{"compound": "Sc₄Ru₂CuIn", "space_group": "R-3m", "method": "DFT-r2SCAN", "Sc 3d partial density of states at the Fermi level per eV per Sc atom": 0.50, "Ru 4d partial density of states at the Fermi level per eV per Ru atom": 0.37, "Cu 3d partial density of states at the Fermi level per eV per Cu atom": 0.19, "In 5s partial density of states at the Fermi level per eV per In atom": 0.055, "In 5p partial density of states at the Fermi level per eV per In atom": 0.57}
{"compound": "AlF3", "space_group": "Im-3", "method": "DFT-r2SCAN", "shear elastic modulus [GPa]": 70.7, "Young's modulus [GPa]": 148, "ν": 0.05, "volumetric mass density [g cm⁻³]": 3.16, "bulk modulus of elasticity [GPa]": 54.5, "universal elastic anisotropy (A_U)": 0.34, "experimental value": "AlF3 (R-3c): density = 3.07 g/cm³ (288 to 298 K), bulk modulus = 53.06 GPa (powder, 295 K, diamond-anvil X-ray diffraction)"}
{"compound": "Nb₄C₂BiAs", "space_group": "P-6m2", "method": "DFT-r2SCAN", "average QTAIM charge of Nb [e]": 1.40, "average QTAIM charge of C [e]": -1.88, "average QTAIM charge of Bi [e]": -0.68, "average QTAIM charge of As [e]": -1.14}
{"compound": "NbCo₄Ga₃", "space_group": "R-3m", "method": "DFT-r2SCAN", "density of states at the Fermi energy [per eV per atom]": 0.38}
{"compound": "FePaGe₂O₈", "space_group": "I-4m2", "method": "r²SCAN+U", "minimum Ge–O interatomic distance [Å]": 1.73, "minimum Fe–O interatomic distance [Å]": 2.10, "minimum Pa–O interatomic distance [Å]": 2.16}
{"compound": "Mg₂PdAg", "space_group": "Fm-3m", "method": "DFT-r2SCAN", "average QTAIM charge of Mg [e]": 1.57, "average QTAIM charge of Pd [e]": -1.82, "average QTAIM charge of Ag [e]": -1.32}
{"compound": "Zr2Ni9Sb", "space_group": "P4/mmm", "method": "DFT-r2SCAN", "bare conduction-electron plasma energy E_p [eV]": 1.95, "smallest eigenvalue of the unscreened plasma frequency tensor [eV]": 1.24, "first (lowest) plasmon energy [eV]": 15.83, "LSPR quality factor −ε′/ε″ (λ = 633 nm)": 0.04, "total solar absorptance of an opaque surface [%]": 40, "visible light transmission (VLT) through a 10 nm film [%]": 18}
{"compound": "Fe₄NiRh", "space_group": "C2/m", "method": "DFT-r2SCAN", "distance between nearest iron atoms [Å]": 2.47, "minimum Fe–Ni interatomic distance [Å]": 2.50, "minimum Fe–Rh interatomic distance [Å]": 2.55}
{"compound": "TaMnCo₄", "space_group": "F-43m", "method": "DFT-r2SCAN", "C11 [GPa]": 267, "C12 [GPa]": 165, "C44 [GPa]": 114}
{"compound": "YNi₂Sn₃", "space_group": "I4/mmm", "method": "DFT-r2SCAN", "ρλ along the worst axis [×10⁻¹⁶ Ω m²]": 36.4}
{"compound": "TaNbCrFe", "space_group": "F-43m", "method": "DFT-r2SCAN", "free-carrier plasma frequency [eV]": 3.56, "rms electron group velocity at E_F [×10⁵ m/s]": 4.30, "figure of merit ρ_0λ [×10⁻¹⁶ Ω m²]": 18.4}
{"compound": "Ta₅Mn₄Ru", "space_group": "P4/mmm", "method": "DFT-r2SCAN", "average Bader volume of Ta [Å³]": 14.3, "average Bader volume of Mn [Å³]": 13.7, "average Bader volume of Ru [Å³]": 17.9}
{"compound": "strontium tetraborate", "space_group": "Pmn2₁", "method": "DFT-r2SCAN", "principal EFG component V_zz at the Sr site [×10²¹ V/m²]": 2.96, "asymmetry parameter of the electric field gradient at Sr": 0.75, "Sr quadrupolar coupling constant C_Q (absolute value) [MHz]": 21.9, "maximum strontium nuclear quadrupole resonance (NQR) frequency [MHz]": 3.47}
{"compound": "Ti3Pd4Sn", "space_group": "Pmma", "method": "DFT-r2SCAN", "Ti 3d partial density of states at the Fermi level per eV per Ti atom": 1.41, "Pd 4d partial density of states at the Fermi level per eV per Pd atom": 0.29, "Sn 5s partial density of states at the Fermi level per eV per Sn atom": 0.032, "Sn 5p partial density of states at the Fermi level per eV per Sn atom": 0.32}
{"compound": "C₁₄H₂₂O₄", "space_group": "P2₁", "method": "r²SCAN+rVV10", "E_f [eV per atom]": -0.27}
{"compound": "Ca6PdAg", "space_group": "I4/mmm", "method": "DFT-r2SCAN", "bare conduction-electron plasma energy E_p [eV]": 3.75, "smallest eigenvalue of the unscreened plasma frequency tensor [eV]": 3.69, "first (lowest) plasmon energy [eV]": 3.98, "spectral width of the transmission window above the plasmon [eV]": 0.00, "LSPR quality factor −ε′/ε″ (λ = 633 nm)": 1.9, "total solar absorptance of an opaque surface [%]": 27}